First-principles data

With LMBJ, we obtain for Al₅P₄Sb (Imm2) a calculated bandgap of 1.15 eV.

With GW (G₀W₀@r2SCAN), we obtain for AgInMnS₃ (P1) (+2% (001) biaxial strain, out-of-plane dimension fixed) a calculated bandgap of 1.48 eV.

Calculations on Pt2Mo-type VNi2 (Immm) (+3% uniaxial strain along [001]) with HSE12s yield a calculated bandgap of 0.00 eV.

With GW (G₀W₀@r2SCAN), we obtain for Li₂STe₃Tl₂ (C2) a calculated bandgap of 1.53 eV.

Calculations on La₃OZn (Pm3̄m) with HSE06 hybrid DFT yield a calculated bandgap of 0.00 eV.

Calculations on InZn (I4₁/amd) with HSEsol yield a calculated bandgap of 0.00 eV.

Calculations on Ag2CdSe4 (I41/a) (at 6 GPa) with rMS-RPBEl yield a calculated bandgap of 0.25 eV.

Calculations on BaCdOPo (P6₃mc) (+2.25% (101̄0) biaxial strain, out-of-plane dimension fixed) with r2SCAN+D3(BJ)-ATM yield a calculated bandgap of 1.05 eV.

With r2SCAN meta-GGA, we obtain for Ca₂SSe (R3̄m) (uniaxially strained by -0.75% along [0001]) a calculated bandgap of 2.58 eV.

With HSE06 hybrid DFT, we obtain for In₃Ru (P4₂/mnm) (+2.4% (110) biaxial strain) a calculated bandgap of 0.48 eV.

Calculations on Al₂Ga₂N₃P (P3m1) (uniaxially strained by +0.8% along [11̄00]) with MGGAC yield a calculated bandgap of 0.00 eV.

Calculations on FrInS₂ (C2/c) with DFT (PBEsol) yield a calculated bandgap of 2.24 eV.

With DD-RSH-CAM, we obtain for ClNaO₂ (C2/c) (uniaxially strained by +0.5% along [001]) a calculated bandgap of 7.28 eV.

Calculations on Co₂La₂O₃S₂ (I4/mmm) with WC (remark: not the ground state) yield a calculated bandgap of 0.00 eV.

Calculations on Ga₂SrTe₄ (Cccm) with HSE06 hybrid DFT yield a calculated bandgap of 1.18 eV. Measurements on Ga2SrTe4 (I4/mcm) find a band gap of 0.93 eV (powder, 295 K, diffuse reflectance).

With HSE06 hybrid DFT, we obtain for Cs2Li2SeTe (P4mm) a calculated bandgap of 3.11 eV.